Simulation summary

BEEF-vdW predicts that CdMgSSe (Pmm2) has an atomic volume of 26.7 Å³/atom.
rev-vdW-DF2 gives CaRh2Sn2 (Fmmm) an atomic volume of 22.5 Å³/atom.
DFT (PBEsol) gives Mg3PdGa2Al3 (P-62m) an atomic volume of 17.7 Å³/atom.
In the lab, unstrained Ba2ZnWO6 (Fm-3m) shows a volume of 13.37 Å³/atom (diffraction). r2SCAN+SOC predicts that cubic double perovskite barium zinc tungstate (+2.4% biaxial strain in the (110) plane) has an atomic volume of 13.8 Å³/atom.
GFN1-xTB (tight binding) gives ordered Sn0.25Si0.75 (Cm) an atomic volume of 24.1 Å³/atom.
Experiment gives CdS (F-43m) a volume of 24.81 Å³/atom (diffraction). PBEsol+D3 gives zinc blende cadmium sulfide an atomic volume of 24.3 Å³/atom.
HSE06 hybrid DFT predicts that InCrHf2 (P4/mmm) (+0.8% uniaxial strain along [100]) has an atomic volume of 19.2 Å³/atom.
HSE06 hybrid DFT gives W2InScN6 (Pm) (-3% biaxial strain in the (100) plane) an atomic volume of 13.7 Å³/atom.